First-principles data

Cd1 O6 Si2 Sn1 in C2/c, no. 15, biaxially strained by +1.2% in the (001) plane | TPSS | hole mass (harmonic mean over directions) 1.413 m_e
Au3PS3 in R3c | DFT (r2SCAN) | hole mass (harmonic mean over directions) 1.153 m_e
Cd5 Mg1 S5 Se1 in P31m, no. 157 | DFT (r2SCAN) | hole mass (harmonic mean over directions) 0.473 m_e | shear modulus (Hill average) 17.07 GPa | Young's modulus (Hill average) 46.65 GPa | elastic constant C11 82.15 GPa | elastic constant C12 49.37 GPa
wurtzite ZnS in P63mc, -3.6% uniaxial strain along [11-20] | DFT (r2SCAN) | hole mass (harmonic mean over directions) 0.480 m_e; vs experiment: unstrained ZnS (P63mc): hole mass 0.49 m_e (in the basal plane, top)
ordered In0.5Sc0.5N in P3m1, no. 156 | DFT (PBE) (remark: doubtful) | hole mass (harmonic mean over directions) 0.585 m_e
Hf1 O6 Sn1 Sr2 in P4/mmm, no. 123 | DFT (r2SCAN) (remark: doubtful) | hole mass (harmonic mean over directions) 1.293 m_e
Ge1 In2 O7 Si1 in Cm, no. 8 | DFT (r2SCAN) (remark: doubtful) | hole mass (harmonic mean over directions) 1.866 m_e
defect chalcopyrite HgGa2Se4 in I-4, +0.75% uniaxial strain along [001] | DFT (PBE) | hole mass (harmonic mean over directions) 0.235 m_e
Al1 Ga2 N3 in P3m1, no. 156, at a pressure of 16 GPa | GLLB-SC | hole mass (harmonic mean over directions) 0.758 m_e
ordered Ge1.5Sn1.5N4 in P-6, no. 174 | DFT (PBE) (remark: doubtful) | hole mass (harmonic mean over directions) 1.979 m_e
Cs2PdF6 in Fm-3m | DFT (PBEsol) (remark: doubtful) | hole mass (harmonic mean over directions) 5.712 m_e
Hf3 N8 Si3 in C2, no. 5 | DFT (PBE) (remark: doubtful) | hole mass (harmonic mean over directions) 1.436 m_e
In1 N4 Sc2 Y1 in P2/m, no. 10, +0.5% [001] uniaxial strain | DFT (r2SCAN) | hole mass (harmonic mean over directions) 0.442 m_e | energy relative to the unstrained cell 0.291 meV/atom | uniaxial stress, positive in tension 1.603 GPa
SnSiO4 in I41md, -1.2% biaxial strain in the (001) plane | DFT (PBEsol) | hole mass (harmonic mean over directions) 1.321 m_e | energy relative to the unstrained cell 3.503 meV/atom | mean in-plane stress, positive in tension -4.335 GPa
Cs1 Li1 O1 in Cmcm, no. 63 | DFT (PBEsol) | hole mass (harmonic mean over directions) 3.089 m_e | shear modulus (Hill average) 4.68 GPa | Young's modulus (Hill average) 13.10 GPa | Poisson's ratio (Hill average) 0.400 | longitudinal speed of sound in a polycrystal 2.870 km/s
O6 Pb1 Sr1 Ti2 in Pmm2, no. 25, biaxially strained by -1.5% in the (010) plane | DFT (PBEsol) (remark: doubtful) | hole mass (harmonic mean over directions) 0.862 m_e
ordered Ga0.8Al0.2P in Cm, no. 8 | WC | hole mass (harmonic mean over directions) 0.223 m_e
GaFe3O6 in R3 | DFT (PBEsol) (remark: doubtful) | hole mass (harmonic mean over directions) 1.650 m_e
ordered GeS0.25Se0.5Te0.25 in Pm, no. 6 | rev-vdW-DF2 | hole mass (harmonic mean over directions) 0.528 m_e
lanthanum scandate (LaScO3) in P3m1, no. 156, at a pressure of 4.5 GPa | DFT (PBEsol) (remark: doubtful) | hole mass (harmonic mean over directions) 2.130 m_e
Ba2LaTaO6 in C2/m | revPBE (remark: doubtful) | hole mass (harmonic mean over directions) 2.005 m_e
ordered Mo0.5W0.5O3 in P4mm, no. 99, biaxially strained by -1.2% in the (110) plane | DFT (PBEsol) (remark: doubtful: the cells may differ in a second way, such as a distortion that only some of them made, so their differences needn't come from the stated change) | hole mass (harmonic mean over directions) 2.113 m_e | energy relative to the unstrained cell 5.879 meV/atom
scheelite-type silver pertechnetate | DFT (PBE) (remark: doubtful) | hole mass (harmonic mean over directions) 2.369 m_e
Y2O2Se in P-3m1, +2% uniaxial strain along [0001] | LAK | hole mass (harmonic mean over directions) 0.693 m_e | energy relative to the unstrained cell 3.406 meV/atom | uniaxial stress, positive in tension 3.156 GPa